First-principles data

Q: What does PET-OMat-S (machine-learned potential) give for a neutral Si-on-Sn antisite (4-fold site) in Sn2GeSiO8 in I-4 (24-atom cell, from the pure elements)?
A: The E$_f$ is -0.96 eV.

Task: estimate the PBE result for NbSnS$_2$ in P6$_3$/mmc.
Answer: lattice parameter a 3.351 Å and c-axis length 17.58 Å
In the lab, it shows a = 3.324, c = 17.37 Å (hexagonal, Sn-intercalated NbS2).

Q: What does PET-OMat-S+D3(BJ) (machine-learned potential) give for InGaSSe in R3m?
A: The mean atomic volume is 25.3 Å^3/atom.

Q: What does MACE-MPA-0+D3(BJ) (machine-learned potential) give for Al$_3$InB$_2$P$_2$As$_4$ in C2?
A: The shear modulus (VRH average) is 35.06 GPa, the VRH Young's modulus is 92.42 GPa, the frequency of the highest optical mode at Γ in the computed cell is 420.6 cm⁻¹ and the mixing enthalpy with respect to I$\bar{4}$m2 In$_2$BPAs$_2$ and I$\bar{4}$m2 Al$_2$BPAs$_2$ is 11.37 meV per atom.

Task: estimate the HSE06@PBE result for the (001) surface of tetragonal rutile SnO$_2$ (6.4 Å thick).
Answer: calculated minimum vertical band gap 2.446 eV
When bulk SnO2 (P42/mnm) is measured, the band gap is 3.6 eV (bulk).

Task: estimate the PBEsol result for the (100) surface of YTeF in P4/nmm (12.2 Å film).
Answer: γ$_{surf}$ 0.67 J m-2

Task: estimate the rev-vdW-DF2 result for 1T-TiSe$_2$ in P$\bar{3}$m1.
Answer: ΔH$_f$ -1.15 eV atom⁻¹

Task: estimate the r2SCAN+SOC result for a (001) film of Au2Al (about 9 Å thick).
Answer: electronic density of states near the Fermi level (within about 0.2 eV) 0.328 states/eV per atom

Q: What does HSE06 give for the (100) surface of ZrS2 in Pca21 (9.6 Å film)?
A: The calculated band gap is 2.02 eV.
In experiments on ZrS2 (P-3m1), the band gap is 1.68 eV (n-type).

Task: estimate the PBE+D3(BJ) result for neutral Re on the Mo site (site 1 of 3) in ReMo3S8 in Pmm2 (24-atom supercell, referenced to the pure elements).
Answer: E$_f$ 1.58 eV

Task: estimate the PET-OMAD-S (machine-learned potential) result for the (11$\bar{2}$0) surface of Cs$_2$O in R$\bar{3}$m (10.7 Å thick).
Answer: γ$_{surf}$ 0.17 J m-2

Q: What does AM05 give for AlB$_3$P$_4$ in P$\bar{4}$3m?
A: The mean atomic volume is 13.9 Å^3/atom.

Q: What does SevenNet-l3i5 (machine-learned potential) give for the (11-20) surface of InAlPAs in R3m (10.3 Å film)?
A: The γ$_{surf}$ is 0.50 J m-2.

Task: estimate the r²SCAN result for the (010) surface of Mn2CoNiP2 in P21/m (6.8 Å film).
Answer: total magnetic moment per atom 1.25 μB/atom

Q: What does PBEsol give for CsRbGe$_2$Cl$_6$ in Pm?
A: The ΔH$_f$ is -1.38 eV atom⁻¹.

Q: What does BLYP give for WMoN$_2$ in P$\bar{3}$m1?
A: The electronic density of states near the Fermi level (within about 0.4 eV) is 0.451 states/eV per atom.

Q: What does LDA give for InGaAsSb in R3m?
A: The electronic density of states near the Fermi level (within about 0.2 eV) is 0.108 states/eV per atom.

Q: What does r²SCAN give for the (001) surface of rock-salt PbSe in Fm-3m (15.5 Å film)?
A: The mean nearest-neighbour (NN) spacing is 2.953 Å, the z$_{max}$ − z$_{min}$ of the slab's atomic positions is 12.20 Å and the shortest interatomic distance d$_{min}$ is 2.902 Å.

Q: What does PBE give for the (101) surface of CuAl2-type Ta$_2$Ni (9.6 Å thick)?
A: The work function Φ is 4.26 eV.

Task: estimate the LDA result for N substituting for O (next to 3 Sn) in Zn2Sn3O8 in P63mc (1 in 16) (remark: doubtful).
Answer: calculated largest energy gap near the Fermi level 0.431 eV

Q: What does r²SCAN give for Ga$_6$P$_3$SbAs$_2$ in Pm?
A: The calculated band gap is 0.78 eV.

Q: What does PBEsol0 give for Ni substituting for Zn (Ni$_\text{Zn}$) (site 1 of 4) in MgZn$_2$O$_3$ in P3m1 (on 1 of 12 sublattice sites)?
A: The calculated largest energy gap near the Fermi level is 1.848 eV, the calculated HOMO-LUMO energy gap ΔE$_{HL}$ is 0.109 eV, the total spin moment m$_s$ of the cell is 2 μB and the largest local magnetic moment (spin contribution) is 1.741 μB.
Experiment gives MgZn2O3 (alloy, P63mc) a band gap of 3.99 eV (film, optical transmission).

Task: estimate the PBEsol result for TiPtNiAl$_3$ in Amm2.
Answer: lattice parameter a 3.685 Å, length of lattice vector b 3.880 Å, c-axis length 11.70 Å, ρ$_{calc}$ 7.593 g/cm3, mean nearest-neighbour (NN) spacing 2.632 Å and shortest interatomic distance d$_{min}$ 2.609 Å

Task: estimate the r²SCAN result for tetragonal SnO.
Answer: electronic density of states near the Fermi level (within about 0.4 eV) 0.033 states/eV per atom